DFT results

1. Ta5Nb3N8 (No. 38): rVV10 calculated bandgap 0.00 eV
2. FeCoSi (No. 62), under 10 GPa pressure: HSE calculated bandgap 0.00 eV
3. CrWN2 (No. 8), under biaxial strain of -2.25% in the (001) plane, other dimensions fixed: GGA-PBEsol calculated bandgap 0.00 eV
4. Mg3SSe2 (No. 156): HSE12 calculated bandgap 3.97 eV
5. Hg5Se3Te2 (No. 44), under 4 GPa pressure: optB88-vdW calculated bandgap 0.00 eV
6. RuAgF6 (R-3), +1.2% uniaxial strain along [0001]: PBEsol0 calculated bandgap 3.02 eV
7. Rh7Ge (No. 25), at the lattice parameters of Co7Ge: MS1 calculated bandgap 0.00 eV
8. C6H4Br2S (No. 14): RS-DDH calculated bandgap 4.62 eV
9. MgAlInGeO6 (No. 146), at the lattice parameters of MgAlInSnO6: r²SCAN calculated bandgap 3.11 eV
10. La2Pt2O7 (No. 227): mTASK calculated bandgap 1.50 eV
11. Sc2In3YN6 (No. 156): HSE calculated bandgap 2.37 eV
12. CrRu2MgZn (Pmmn), +2.25% biaxial strain in the (100) plane: optB86b-vdW calculated bandgap 0.00 eV
13. Sr4Ir4Ga2SiGe (I4mm), +2.4% uniaxial strain along [100]: vdW-DF-C09 calculated bandgap 0.00 eV
14. Ag2HgSiS4 (No. 31), (001) biaxial strain, ε = -3%: PBE0 calculated bandgap 2.42 eV
15. Ga2TeSe (No. 187): r²SCAN0 calculated bandgap 2.06 eV [expt.: GaTe0.5Se0.5 (alloy, monoclinic, C2/m): band gap 1.8 eV (nanostructure, photoluminescence)]
16. zirconium trisulfide (ZrS3) (No. 11), under uniaxial strain of -1.5% in the [001] direction: r²SCAN+rVV10 calculated bandgap 1.45 eV [expt.: unstrained ZrS3 (P21/m): band gap 1.91 eV]